Simulation summary

Q: What does PET-OMat-S+D3(BJ) (machine-learned potential) give for trigonal Mg3Bi2 in P-3m1 (on the lattice of Mg3Sb2)?
A: The incompressibility is 59 GPa.
Experiment gives unstrained Mg3Bi2 (trigonal CaAl2Si2-type, P-3m1) a bulk modulus of 37 GPa (300 K, equation of state fit to powder XRD).

Q: What does GGA-PBEsol give for face-centered cubic Pt?
A: The incompressibility is 294 GPa.
As measured, Pt (Fm-3m) has a bulk modulus of 278 GPa (compressibility).